{"formula": "AgAuSn intermetallic", "sg": "R3m", "xc": "PBE", "atomic volume [Å³ per atom]": 21.0}
{"formula": "CsCl-type CuSc", "xc": "r2SCAN", "atomic volume [Å³ per atom]": 17.0, "experiment": "volume = 17.26 Å³/atom (diffraction)"}
{"formula": "γ-titanium aluminide", "case": "uniaxial strain ∥ [110]: +2%", "xc": "RPBE", "atomic volume [Å³ per atom]": 16.7}
{"formula": "cristobalite-like boron phosphate", "case": "(110) biaxial strain, ε = +1.5%", "xc": "PBEsol+D3", "atomic volume [Å³ per atom]": 10.2, "experiment": "unstrained BPO4 (I-4): volume = 10.38 Å³/atom (diffraction)"}
{"formula": "HfScN2 (hafnium scandium nitride)", "sg": "P4/mmm", "xc": "PBEsol", "atomic volume [Å³ per atom]": 11.2}
{"formula": "C2GeZr", "sg": "R3m", "xc": "PBEsol", "atomic volume [Å³ per atom]": 14.1}
{"formula": "Mg2Si", "sg": "Fm-3m", "case": "+1% uniaxial strain along [111]", "xc": "RPBE", "atomic volume [Å³ per atom]": 22.1, "experiment": "unstrained Mg2Si (Fm-3m): volume = 21.34 Å³/atom (diffraction)"}
{"formula": "TiNbC2", "sg": "P4/mmm", "case": "1 + 1 superlattice", "xc": "PET-OMat-S (machine-learned potential)", "atomic volume [Å³ per atom]": 10.9}
{"formula": "Ti2ScN (titanium scandium nitride)", "sg": "P6_3/mmc", "xc": "PBEsol", "atomic volume [Å³ per atom]": 14.6}
{"formula": "ScPbS2 (scandium lead sulfide)", "sg": "P4/mmm", "xc": "PET-OMAD-S (machine-learned potential)", "atomic volume [Å³ per atom]": 21.6}
{"formula": "Al2NP", "sg": "R3m", "xc": "PBEsol", "atomic volume [Å³ per atom]": 15.0}
{"formula": "Sn", "sg": "P63/mmc", "xc": "PET-OMAD-S (machine-learned potential)", "atomic volume [Å³ per atom]": 34.8, "experiment": "Sn (I41/amd): volume = 27.06 Å³/atom (298 K, diffraction)"}